1. As2PSr (C2/m): r2SCAN volume 24.5 Å³ per atom
2. ximengite (bismuth phosphate): HSE06 volume 15.4 Å³ per atom [experiment: volume = 15.08 Å³/atom (diffraction)]
3. Mg7N6Si (Ibam): r²SCAN, without spin-orbit coupling, averaged at 300 K, over all directions mean hole mass 1.32 mₑ
4. Co7MnSi16 (Fm-3m), spin-paired calculation: r2SCAN theoretical band gap 0.00 eV
5. LiPt4Sc3(103) surface (P4/mmm): r²SCAN+rVV10 work function 3.79 eV
6. thorium nitride iodide (ThNI) (P4/nmm): r²SCAN+rVV10 bulk modulus 39 GPa
7. Cl6IrNi (P-31c): r²SCAN+rVV10 largest atomic moment 1.49 μB, magnetisation 0.07 T, lead of parallel spins over the best other order 17 meV per magnetic atom
8. CuFeO6Sr2 (Fm-3m): r2SCAN theoretical band gap 0.00 eV
9. Y2Mn5Co12 (R-3m), (10-11) surface: r2SCAN adsorption energy of F by r2SCAN -2.314 eV
10. C4Ti3W (R-3m): PBEsol net moment 0.00 μB per atom
11. Al2VZn (I4/mmm): r2SCAN volume 14.5 Å³ per atom
12. barium arsenate (Ba3(AsO4)2) (R-3m): r2SCAN elongation of the equilibrium shape 1, flatness of the equilibrium shape 1.3, share of the equilibrium shape on its main form of face 27 %, mean surface energy of the equilibrium shape 0.65 J/m², formation energy of a 5 nm particle -2.442 eV per atom, sphericity of the equilibrium shape 0.94